HSE12s predicts that CoCrPt2 [P4/mmm, #123] (remark: doubtful: the cell isn't fully relaxed) has an atomic volume of 14.5 Å^3/atom. In experiments on it, the volume is 13.66 Å³/atom (diffraction).
DFT-PBEsol predicts that Cd3FeLu4 [P4/mmm, #123] has an atomic volume of 21.5 Å^3/atom.
DFT-PBEsol predicts that YCl3 [Pmmn] has an atomic volume of 28.3 Å^3/atom. When YCl3 (C2/m) is measured, the volume is 31.05 Å³/atom (diffraction).
DFT-HSE06 predicts that ordered LaAu2ZnAl0.5Ga0.5 [C222, #21] has an atomic volume of 21.2 Å^3/atom.
SevenNet-l3i5 (machine-learned potential) predicts that AuCuGa2La [P4/nmm, #129] (-0.5% biaxial strain in the (001) plane) has an atomic volume of 19.9 Å^3/atom.
PET-MAD-S 1.6+D3(BJ) (machine-learned potential) gives C9H5N [P-1, #2] an atomic volume of 11.2 Å^3/atom. As measured, C9H5N (P-1) has a volume of 11.28 Å³/atom (120 K, diffraction).
SCAN gives HPRb [P1, #1] an atomic volume of 28.4 Å^3/atom.
SevenNet-0 (machine-learned potential) predicts that ordered Mg0.4Cd0.2Zn0.4S [I-4m2, #119] has an atomic volume of 22.5 Å^3/atom.
DFT-r2SCAN predicts that As2BiK4SbZn4 [I4mm, #107] has an atomic volume of 27.0 Å^3/atom.
optB88-vdW gives AlTa [Pm-3m, #221] an atomic volume of 16.8 Å^3/atom.
DFT-PBEsol gives AuHf4Pd3 [Pm, #6] an atomic volume of 18.4 Å^3/atom.
AM05 predicts that GeO3Ti [P4mm, #99] (at 16 GPa) has an atomic volume of 10.8 Å^3/atom.
DFT-r2SCAN gives AlNi4W [F-43m, #216] (remark: doubtful) an atomic volume of 11.8 Å^3/atom.
DFT-r2SCAN gives ordered Cs0.5Rb0.5ZnSb0.5P0.5 [P-3m1, #164] an atomic volume of 31.5 Å^3/atom.
mBEEF gives PtRu2W [Amm2, #38] (-1% biaxial strain in the (001) plane) an atomic volume of 14.0 Å^3/atom.
r2SCAN+rVV10 predicts that CuScTe2 [R-3m, #166] has an atomic volume of 23.9 Å^3/atom.